First-principles data

Calculations on AgCu2SbTe4 (I-42m) with r2SCAN+rVV10 yield an atomic volume of 29 Å^3/atom.

With r²SCAN, we obtain for S4SiZn2 (I-42m) an atomic volume of 21 Å^3/atom.

With r²SCAN, we obtain for TiOsP (P-62m) an atomic volume of 14 Å^3/atom.

With r²SCAN, we obtain for As2Cu2Sr (I4/mmm) an atomic volume of 19 Å^3/atom.

Experimentally, NaGdO2 (I41/amd) has a volume of 14.28 Å³/atom (diffraction). Calculations on NaGdO2 (I41/amd) with r²SCAN yield an atomic volume of 14 Å^3/atom.

Calculations on LaNb4O6 (P4/mmm) with r²SCAN yield an atomic volume of 13 Å^3/atom.

With r2SCAN+U, we obtain for NbO4V (P21/c) an atomic volume of 11 Å^3/atom.

Experimentally, Er2(SeO3)3 (P-1) has a volume of 14.99 Å³/atom (diffraction). With r²SCAN, we obtain for erbium selenite (P-1) an atomic volume of 15 Å^3/atom.

Calculations on AlInS3 (Cmc21) with r2SCAN+rVV10 yield an atomic volume of 22 Å^3/atom.

With r²SCAN, we obtain for titanium tin carbide MAX phase an atomic volume of 15 Å^3/atom.

Calculations on O6Rh2Te (P42/mnm) with r²SCAN yield an atomic volume of 11 Å^3/atom.

Experiment gives LaAg3Al2 (P6/mmm) a volume of 20.21 Å³/atom (diffraction). Calculations on LaAg3Al2 (P6/mmm) with r²SCAN yield an atomic volume of 20 Å^3/atom.

With r²SCAN, we obtain for F6MgPt (R-3) an atomic volume of 12 Å^3/atom.

Experimentally, Ca2S5Sb2 (P21/c) has a volume of 25.33 Å³/atom (diffraction). With r2SCAN+rVV10, we obtain for Ca2S5Sb2 (P21/c) an atomic volume of 25 Å^3/atom.

Calculations on O8P2RbTa (C2/m) with r²SCAN yield an atomic volume of 16 Å^3/atom.

As measured, Be2MgN2 (P-3m1) has a volume of 7.70 Å³/atom (diffraction). Calculations on Be2MgN2 (P-3m1) with r²SCAN yield an atomic volume of 8 Å^3/atom.

Calculations on Al2CaCu2 (I4/mmm) with r²SCAN yield an atomic volume of 18 Å^3/atom.

Calculations on AuLaMgP2 (P3m1) with r²SCAN yield an atomic volume of 22 Å^3/atom.

With r²SCAN, we obtain for BiCoZr (F-43m) an atomic volume of 20 Å^3/atom.

With r2SCAN+U, we obtain for CuNi2SbO6 (R3) an atomic volume of 10 Å^3/atom.

In the lab, As2GeK2 (Ibam) shows a volume of 30.58 Å³/atom (diffraction). Calculations on As2GeK2 (Ibam) with r2SCAN+rVV10 yield an atomic volume of 30 Å^3/atom.

With r²SCAN, we obtain for BaMo2O8Rb2 (R-3m) an atomic volume of 18 Å^3/atom.

With r2SCAN+rVV10, we obtain for CoRb2S2 (Ibam) an atomic volume of 28 Å^3/atom.

Calculations on beta-strontium imide with r²SCAN yield an atomic volume of 14 Å^3/atom.

Calculations on Ca6Se5 (C2/m) with r2SCAN+rVV10 yield an atomic volume of 28 Å^3/atom.

With r2SCAN+U, we obtain for YbCrTeO6 (P-31c) an atomic volume of 12 Å^3/atom.

With r²SCAN, we obtain for InNbS2 (P-6m2) an atomic volume of 20 Å^3/atom.

With r²SCAN, we obtain for MnPdAs (P-62m) an atomic volume of 16 Å^3/atom.

Measurements on P (Cmce) find a volume of 19.03 Å³/atom (293 K, diffraction). With r2SCAN+rVV10, we obtain for black phosphorus (P) an atomic volume of 20 Å^3/atom.

Experimentally, LaRbS2 (R-3m) has a volume of 30.54 Å³/atom (293 K, diffraction). With r2SCAN+rVV10, we obtain for LaRbS2 (R-3m) an atomic volume of 30 Å^3/atom.

With r²SCAN, we obtain for Na2PtC2 (P-3m1) an atomic volume of 18 Å^3/atom.

With r²SCAN, we obtain for HfZrGa (Fmmm) an atomic volume of 20 Å^3/atom.